With HSE06, we obtain for MoNbP3V (R3, no. 146) a density of states within about 0.2 eV of the Fermi level of 0.395 states/eV per atom. With SCAN, we obtain for Au2NbW (Pmmm, no. 47) a density of states within about 0.2 eV of the Fermi level of 0.766 states/eV per atom and a mean Fermi velocity of 4.776 10⁵ m/s. With PBEsol, we obtain for CuGaNi2 (P4/mmm, no. 123) (under +6.75% shear between [110] and [001]) a density of states within about 0.2 eV of the Fermi level of 0.330 states/eV per atom, an energy relative to the unstrained cell of 20.35 meV/atom and a shear stress of 8.517 GPa. With PBEsol, we obtain for Ga3Mg2Ni (Pmm2, no. 25) a density of states within about 0.2 eV of the Fermi level of 0.344 states/eV per atom. With PBEsol, we obtain for Ba2GaRh2 (R-3m, no. 166) a density of states within about 0.2 eV of the Fermi level of 0.672 states/eV per atom, an elastic constant C11 of 68.71 GPa, an elastic constant C12 of 13.20 GPa, an elastic constant C13 of 2.15 GPa, an elastic constant C33 of 16.85 GPa and an elastic constant C44 of -2.77 GPa. With r2SCAN+D4, we obtain for lanthanum dibromide (LaBr2) (R3m, no. 160) (+2.4% biaxial (0001) strain at constant perpendicular cell length) (remark: doubtful: the average over energy may be far from the value at the Fermi level itself, and can even change the other way) a density of states within about 0.2 eV of the Fermi level of 1.530 states/eV per atom. With r2SCAN-L, we obtain for VAl2 (Cmmm) a density of states within about 0.2 eV of the Fermi level of 0.672 states/eV per atom. With LDA (VWN), we obtain for L10 NiPt (P4/mmm, no. 123) a density of states within about 0.2 eV of the Fermi level of 1.740 states/eV per atom, a mean Fermi velocity of 2.890 10⁵ m/s, a spin polarisation near the Fermi level of -33.71 % and a largest spin moment on one atom of 0.617 μB. Experiment gives Ni0.5Pt0.5 (alloy, Fm-3m) an ordered moment of 0.28 μB (for Ni, magnetic diffuse neutron scattering). Calculations on AsCuSe (P-3m1, no. 164) with optPBE-vdW yield a density of states within about 0.2 eV of the Fermi level of 0.319 states/eV per atom. Calculations on WPdPt (Cmcm) (+2.4% biaxial strain in the (100) plane) with LDA yield a density of states within about 0.2 eV of the Fermi level of 0.648 states/eV per atom. With r2SCAN+rVV10, we obtain for CoHfNiZr (Amm2, no. 38) (ε_biax = +1% in the (001) plane) a density of states within about 0.2 eV of the Fermi level of 0.787 states/eV per atom, a mean Fermi velocity of 3.043 10⁵ m/s, an energy relative to the unstrained cell of 1.333 meV/atom and a mean in-plane stress, positive in tension of 1.262 GPa. With HSE03, we obtain for Al3CoNi2 (P-3m1, no. 164) a density of states within about 0.2 eV of the Fermi level of 0.528 states/eV per atom. Calculations on CoGaGe (F-43m) with PBEsol yield a density of states within about 0.2 eV of the Fermi level of 0.653 states/eV per atom, a mean Fermi velocity of 5.829 10⁵ m/s, a shear modulus (Hill average) of 44.25 GPa, a Young's modulus (Hill average) of 120.1 GPa, an elastic constant C11 of 190.1 GPa and an elastic constant C12 of 114.7 GPa. With r²SCAN, we obtain for Sr2Cu3Ge (R-3m) (on the lattice of Sr2Pd3Ge) a density of states within about 0.2 eV of the Fermi level of 0.400 states/eV per atom, a Drude plasma energy (mean over directions) of 4.873 eV, a Drude plasma energy (in the basal plane) of 4.345 eV, a Drude plasma energy (along c) of 5.785 eV, a resistivity times mean free path, ρλ (mean over directions) of 14.91 10⁻¹⁶ Ω m² and a resistivity times mean free path, ρλ (in the basal plane) of 18.17 10⁻¹⁶ Ω m². Calculations on AlAuTa2 (I4/mmm, no. 139) with HSE06 yield a density of states within about 0.2 eV of the Fermi level of 0.379 states/eV per atom and a mean Fermi velocity of 6.093 10⁵ m/s. Calculations on Pt6SnTa (P4/mmm, no. 123) with BEEF-vdW yield a density of states within about 0.2 eV of the Fermi level of 0.548 states/eV per atom.